According to HSE06@PBE, GeSiN2O [Cm] (+2% uniaxial strain along [010]) has a calculated smallest direct gap of 4.777 eV. According to LDA, KMgSb [#129] ((001) in-plane biaxial strain of -3%, no out-of-plane cell relaxation) (remark: doubtful; without LO-TO splitting) has a highest zone-center phonon of 317 cm⁻¹. Experiment gives YNi3 (R-3m) a volume of 14.57 Å³/atom (diffraction). At the AM05 level, YNi3 [#221] shows a volume of 13.6 Å³ per atom. At the PBE level, Hf2ZrSiO8 [Pmm2] shows a density of 7.688 g/cm³, a mean distance to the nearest neighbour of 1.985 Å, a lattice constant a of 3.476 Å, a lattice constant b of 3.507 Å, a lattice constant c of 10.71 Å and a mean distance from the Si site to its 4 nearest neighbours of 1.913 Å. In experiments on YN (fcc, Fm-3m), the formation enthalpy is -71.5 kcal/mol (298 K). At the PET-OMAD-S (machine-learned potential) level, YN [#194] (wurtzite starting geometry) shows a formation energy of -1.77 eV per atom. According to PW91, NiAuSn2 [#164] (cell parameters taken from PtAuSn2) has a calculated band gap of 0.00 eV. According to LDA (VWN), Co6TiSiGe5 [#183] (P = 15 GPa) has a magnetic moment of 0.00 μB per atom. According to HSE06@PBE, KHF2 [#140] ((110) in-plane biaxial strain of +2.4%, no out-of-plane cell relaxation) has a calculated band gap of 9.52 eV. At the PBE level, NaLiTaNbO6 [#146] (-1.6% (0001) biaxial strain) shows a volume of 11.4 Å³ per atom. According to LDA, BiIn3O6 [R3] has an elastic constant C13 of 107.3 GPa, an elastic constant C33 of 170.7 GPa, an elastic constant C44 of 53.79 GPa, a Poisson's ratio (Hill average) of 0.342, a longitudinal speed of sound in a polycrystal of 5.297 km/s and a transverse speed of sound in a polycrystal of 2.596 km/s. At the r²SCAN level, V6PtSi [#200] shows a calculated band gap of 0.00 eV. According to PBE, CdPbS2 [#156] (cell parameters taken from CdHgS2) (remark: without LO-TO splitting) has a highest zone-center phonon of 320 cm⁻¹. At the PBEsol level, HfZr3N4 [#187] (-1.5% (0001) biaxial strain) (remark: doubtful: the k-mesh, or the interpolation on it, may be too coarse) shows a density of states within about 0.2 eV of the Fermi level of 0.291 states/eV per atom. According to PBE+D3(BJ), MoSSe [#187] (P = 1 GPa) has a volume of 18.1 Å³ per atom. At the PBEsol level, Cd2TiSnO6 [#146] (+1% (0001) biaxial strain) shows an energy relative to the unstrained cell of 2.122 meV/atom and a mean in-plane stress, positive in tension of 3.034 GPa. According to PBEsol, BaMg2P2 [#164] (+2.25% (0001) biaxial strain) has a hole mass (harmonic mean over directions) of 0.338 m_e, an energy relative to the unstrained cell of 8.404 meV/atom and a mean in-plane stress, positive in tension of 2.388 GPa. In experiments on unstrained GaAs (F-43m), the band gap is 1.42 eV (300 K, bulk). At the HSE06 level, zinc-blende GaAs [F-43m] (+1.5% uniaxial strain along [110]) shows a calculated smallest direct gap of 0.909 eV. At the optB88-vdW level, TaMoCuAl5 [#123] (-3% (001) biaxial strain) shows a density of states within about 0.2 eV of the Fermi level of 0.300 states/eV per atom. At the MACE-MPA-0 (machine-learned potential) level, WTaGe2Si2 [P4mm] shows a shear modulus (Hill average) of 122.4 GPa, a Young's modulus (Hill average) of 297.9 GPa, an elastic constant C11 of 298.2 GPa, an elastic constant C12 of 129.2 GPa, an elastic constant C13 of 87.18 GPa and an elastic constant C33 of 377.3 GPa. In the lab, CdO (Fm-3m) shows a volume of 12.94 Å³/atom (diffraction). According to MACE-MPA-0+D3(BJ) (machine-learned potential), CdO [#216] has a volume of 16.7 Å³ per atom. At the LDA level, Bi2Se3 [#166] shows a density of states within about 0.2 eV of the Fermi level of 0.266 states/eV per atom. At the PBE level, NiB [#221] shows a density of states within about 0.2 eV of the Fermi level of 0.459 states/eV per atom, a mean Fermi velocity of 5.877 10⁵ m/s, a shear modulus (Hill average) of 63.96 GPa, a Young's modulus (Hill average) of 178.2 GPa, an elastic constant C11 of 338.6 GPa and an elastic constant C12 of 246.3 GPa. According to PBEsol, an isolated sheet of HfTaSe4 (uniaxial strain of +1% in the sheet plane, transverse to the shortest primitive vector) has a work function of 4.92 eV. According to rev-vdW-DF2, LaIr3Si2 [#191] (P = 7.5 GPa) has a calculated band gap of 0.00 eV.